First-principles data

Within r²SCAN+U, monoclinic MgMnF4 (space group P2_1/c, monoclinic) is found to have an energy of formation of -3.40 eV/atom.
Within PBEsol, ScZr2NbCo2 (space group Fmm2) is found to have a volume of 16.9 Å³/atom.
Within r2SCAN, tetragonal Ta3W6As (space group P4/mmm, tetragonal) is found to have a volume of 16.4 Å³/atom.
triclinic Na2ZnSn (space group P1, triclinic) was studied in r2SCAN, where its volume equals 26.9 Å³/atom.
Within r2SCAN, monoclinic CuFe2CrS5 (space group P2_1/m, monoclinic) is found to have a volume of 18.9 Å³/atom.
orthorhombic FeCl2 (space group Pnnm, orthorhombic) was studied in r²SCAN+U+rVV10, where its net moment equals 0.00 μB/atom. Experiment gives FeCl2 (R-3m) a saturation moment per atom of 1.467 μB (single crystal, in a saturating field, 4.2 K, saturation magnetisation above the metamagnetic transition).
Within HSE06, hexagonal Pb2O3 (space group P6_3, hexagonal) is found to have a calculated least direct gap of 2.30 eV.
Within r2SCAN, rhombohedral BiAlF6 (space group R-3, rhombohedral) is found to have a share of Bi s in the valence edge of 22 %.